Computed values

Formula & Symmetry & System & Method & Remark & Result & experiment \\
\hline
Pb7SSe3Te3 & Cm & - & PET-OMAD-S (machine-learned potential) & - & ΔE$_f$ -0.45 eV per atom & - \\
AsGa$_2$In$_2$N$_3$ & P3m1 & - & PBE+D3(BJ) & doubtful: the k-mesh, or the interpolation on it, may be too coarse & density of states N(E) averaged over approximately E$_F$ ± 0.2 eV 0.206 states/eV per atom & - \\
BrINi & R3m & (0001) in-plane biaxial strain of +3% & vdW-DF-C09 & - & magnetization M 0.00 μB per atom & - \\
ordered Ba$_{0.5}$Ca$_{0.5}$SnO$_3$ & P4/mmm & - & DFT-LDA & - & ΔE$_f$ -2.60 eV per atom & - \\
Fe4Co3Pt & P4/mmm & - & EAM (force field) & doubtful: it relaxed to a cell whose proportions differ from the given one's by over 8% & polycrystalline shear modulus in the Voigt-Reuss-Hill approximation 77.96 GPa; Hill-averaged Young's modulus 208.9 GPa; C$_{11}$ 365.3 GPa; C$_{12}$ 95.09 GPa; C$_{13}$ 194.4 GPa; C$_{33}$ 259.8 GPa & - \\
RbPb2PBr2 & P-6m2 & - & WC & - & calculated bandgap energy 0.21 eV & - \\
ordered Ge$_{0.0625}$Si$_{0.9375}$ & P3m1 & under +2.4% shear between [0001] and [11-20] & CHGNet 0.3.0 (machine-learned potential) & - & strain energy per atom 1.084 meV atom⁻¹; shear stress σ$_s$ 0.668 GPa & - \\
Li$_2$PbRbSe$_4$ & I4mm & - & PET-OMat-S (machine-learned potential) & - & ΔE$_f$ -0.79 eV per atom & - \\
NNbO & I4$_1$md & -1% strain applied along the [110] axis & GGA-PBE & - & calculated bandgap energy 1.15 eV & NNbO (P21/c): band gap 2.1 eV (film) \\
ordered W$_{0.5}$Mo$_{0.5}$Ge$_{0.5}$Si$_{1.5}$ & Amm2 & +2% strain applied along the [100] axis & GGA-PBEsol & doubtful & density of states N(E) averaged over approximately E$_F$ ± 0.2 eV 0.108 states/eV per atom & - \\
MgSb$_2$Si & I-42d & - & GGA-PBEsol & - & lowest optical phonon frequency at Γ (imaginary shown as negative) 42.87 cm-1 & - \\
ordered Cd$_{0.5}$Zn$_{0.5}$O & Cm & starting from monoclinic Cm structure 2 & PET-OMat-S (machine-learned potential) & - & energy relative to the Cm phase (form 1) -5.08 meV atom⁻¹ & - \\
trigonal BaSi$_2$ & P-3m1 & under +4.5% shear between [11-20] and [0001] & r2SCAN meta-GGA & without LO-TO splitting & highest Γ-point phonon frequency 411 cm-1 & BaSi2 (orthorhombic, Pnma): highest zone-centre phonon 486 cm⁻¹ (film, Raman microscopy) \\
PtCoGeSi & Pm & - & AM05 & doubtful: it includes the strain energy of another functional's geometry & ΔE$_f$ -0.58 eV per atom & - \\
BiSbSeTe2 & - & sheet & GGA-PBEsol & - & mean distance to the closest neighbouring atom 2.992 angstrom; thickness between the outermost atoms 7.114 angstrom; lattice parameter a 4.203 angstrom; mean distance d$_{avg}$ of the 6 nearest atoms from the Bi site 3.038 angstrom & - \\
ordered LiTa$_{0.5}$Nb$_{0.5}$O$_3$ & C2/c & - & GGA-PBE & - & calculated minimum direct band gap 3.937 eV & - \\
Cd2TeS & P4/mmm & - & DFT-LDA & - & density of states N(E) averaged over approximately E$_F$ ± 0.2 eV 0.257 states/eV per atom; mean Fermi speed 5.405 10⁵ m/s & - \\
O$_2$Si & C2/c & - & HSE06@PBE & - & calculated bandgap energy 7.63 eV & O2Si (α-quartz, P3121): band gap 8.9 eV \\
ordered In$_{1.5}$Al$_{0.5}$BN$_3$ & Amm2 & using the Ga$_3$AlB$_2$N$_6$ cell parameters & r2SCAN+rVV10 & - & calculated bandgap energy 0.58 eV & - \\
O$_6$SnSr$_2$Ti & P4/mmm & - & r2SCAN meta-GGA & - & ΔE$_f$ -2.98 eV per atom & - \\
CaZn3O4 & I-42m & +0.5% uniaxial strain along [100] & r2SCAN meta-GGA & - & c 9.075 angstrom; crystal density 4.774 g cm⁻³; mean distance to the closest neighbouring atom 2.010 angstrom; minimum first-shell coordination distance d$_{min}$ of Zn 1.974 angstrom; d$_{max}$ from Zn to its first coordination shell 1.993 angstrom & - \\
ordered In$_{0.5}$Al$_{0.25}$Ga$_{0.25}$S$_{0.25}$Se$_{0.75}$ & P3m1 & +0.8% strain applied along the [1-100] axis & HSE06@PBE & - & calculated minimum direct band gap 1.257 eV & - \\
CaO & - & (001) in-plane biaxial strain of +2% & r2SCAN+D3(BJ)-ATM & - & static dielectric constant 15.5 & unstrained CaO (Fm-3m): static permittivity 11.8 (283 K, at 2 MHz) \\
InGaP2 & P-4m2 & on the lattice of InGaAs2 & r2SCAN+rVV10+SOC & - & lowest optical phonon frequency at Γ (imaginary shown as negative) 88.79 cm-1 & - \\
L10 GaMn & - & - & DFT-LDA & - & atomic volume 12.2 Å³ per atom & - \\
Mn3FeCr8O16 & Cm & - & r2SCAN meta-GGA & - & magnetization M 0.04 μB per atom & - \\
C$_3$Si$_2$Ti & P3m1 & P = 15 GPa & GGA-PBEsol & - & ΔV/V$_0$ -7.160 % & - \\
Ga$_2$O$_6$Zn$_3$ & R3m & - & SevenNet-l3i5 (machine-learned potential) & - & polycrystalline shear modulus in the Voigt-Reuss-Hill approximation 44.71 GPa; Hill-averaged Young's modulus 122.4 GPa; C$_{11}$ 217.7 GPa; C$_{12}$ 146.7 GPa; C$_{13}$ 101.8 GPa; C$_{33}$ 262.1 GPa & - \\
Mg$_2$O$_6$SiZr & R3 & - & GGA-PBE & - & ΔE$_f$ -2.83 eV per atom & - \\
GeMgN$_4$Si$_2$ & I-4 & - & SevenNet-0 (machine-learned potential) & doubtful: it relaxed to a cell whose proportions differ from the given one's by over 8% & lowest optical phonon frequency at Γ (imaginary shown as negative) 127.7 cm-1 & - \\
lonsdaleite (C) & - & P = 4 GPa & GGA-PBEsol & - & atomic volume 5.6 Å³ per atom & C (P63/mmc) at ambient pressure: volume 5.66 Å³/atom (diffraction) \\
Al$_3$As$_2$P & P3m1 & - & GW (G₀W₀@PBE) & - & calculated bandgap energy 1.98 eV & - \\